Calculated properties

Ta4Fe3 [P6/mmm]; HSE06 (remark: doubtful: it includes the strain energy of another functional's geometry); formation energy: 0.03 eV/atom
orthorhombic BaCa<sub>5</sub>ZrO<sub>8</sub> [Immm]; HSE06; formation energy: -3.07 eV/atom
orthorhombic Zr<sub>3</sub>Ga<sub>3</sub>Al<sub>2</sub> [Pmmm]; PET-OMAD-S (machine-learned potential); formation energy: -0.54 eV/atom
PtVMoSe6 [Cm]; OFR2 (remark: doubtful: it includes the strain energy of another functional's geometry); formation energy: -0.58 eV/atom
tetragonal Mg<sub>2</sub>HfPb [P4/mmm]; HSE06; formation energy: -0.03 eV/atom
cubic UPt<sub>2</sub>In [Fm-3m]; PBEsol (remark: not the ground state); formation energy: -0.48 eV/atom
monoclinic Fe<sub>2</sub>Co<sub>2</sub>Al<sub>7</sub> [C2/m]; BEEF-vdW (remark: doubtful); formation energy: -0.37 eV/atom
tetragonal Ba<sub>4</sub>SnCl<sub>10</sub> [I4/m]; HSE06; formation energy: -2.40 eV/atom
orthorhombic In<sub>2</sub>GaPAs<sub>2</sub> [Imm2]; LDA (remark: doubtful: it includes the strain energy of another functional's geometry); formation energy: -0.24 eV/atom
TiWNi2Si2 [P21/m]; LDA (remark: doubtful: it includes the strain energy of another functional's geometry); formation energy: -0.68 eV/atom
SrMg2Ag4 [I4/mmm]; PET-OMat-S (machine-learned potential); formation energy: -0.27 eV/atom
hexagonal W<sub>2</sub>TiS<sub>6</sub> [P-6m2]; optB88-vdW (remark: doubtful: it includes the strain energy of another functional's geometry); formation energy: -1.12 eV/atom
Co4PdSi5 [P4/m]; SOGGA (remark: doubtful: it includes the strain energy of another functional's geometry); formation energy: -0.57 eV/atom
monoclinic Y<sub>4</sub>SiO<sub>8</sub> [C2/m]; r2SCAN; formation energy: -3.52 eV/atom
orthorhombic YPdMn [Pmma]; PET-OMat-S (machine-learned potential) (remark: not the ground state; doubtful: it relaxed to a cell whose proportions differ from the given one's by over 8%); formation energy: -0.31 eV/atom
tetragonal FeRh<sub>2</sub>Al<sub>4</sub> [I4/mmm]; PBEsol; formation energy: -0.70 eV/atom
Li4FeAs2 [Immm]; r2SCAN; formation energy: -0.33 eV/atom
monoclinic HfSnS<sub>4</sub> [P2/m]; rVV10; formation energy: -1.04 eV/atom
Ga7P2As3Sb2 [R3m]; PBEsol; formation energy: -0.24 eV/atom
As<sub>2</sub>Sb<sub>2</sub>STe<sub>5</sub>, 2D slab; rev-vdW-DF2 (remark: doubtful: it includes the strain energy of another functional's geometry); formation energy: -0.02 eV/atom
hexagonal VPt<sub>3</sub> [P6<sub>3</sub>/mmc]; MACE-MPA-0 (machine-learned potential); formation energy: -0.45 eV/atom; vs lab value: VPt3 (I4/mmm): formation enthalpy = -110 kJ/mol (direct synthesis calorimetry at 1473 K)
NbMnAl [P63/mmc]; r2SCAN (remark: doubtful); formation energy: -0.27 eV/atom
orthorhombic Co<sub>5</sub>Ni<sub>3</sub>Mn<sub>2</sub> [Amm2]; SevenNet-l3i5 (machine-learned potential); formation energy: 0.01 eV/atom
tetragonal Ti<sub>4</sub>TaC<sub>5</sub> [I4/m]; LDA (remark: doubtful: it includes the strain energy of another functional's geometry); formation energy: -0.91 eV/atom
trigonal CuGeF<sub>6</sub> [P-3]; r2SCAN (remark: doubtful); formation energy: -2.12 eV/atom
orthorhombic PdO<sub>2</sub>F [C222<sub>1</sub>]; r2SCAN; formation energy: -0.57 eV/atom
rhombohedral Ni<sub>2</sub>AgAl<sub>4</sub> [R3m]; MACE-MPA-0 (machine-learned potential); formation energy: -0.18 eV/atom
monoclinic OsRuFe<sub>2</sub>P<sub>4</sub> [Pm]; PBEsol; formation energy: -0.62 eV/atom
NiAs-type IrSn [P63/mmc]; RPA@r²SCAN; formation energy: -0.28 eV/atom
tetragonal Cd<sub>5</sub>OTe<sub>4</sub> [I-4m2]; MACE-MPA-0 (machine-learned potential); formation energy: -0.54 eV/atom
orthorhombic Ca<sub>2</sub>CdSbBi [Cmc2<sub>1</sub>]; r2SCAN; formation energy: -0.88 eV/atom
Gd3Ga5O12 [Ia-3d]; r2SCAN; formation energy: -2.77 eV/atom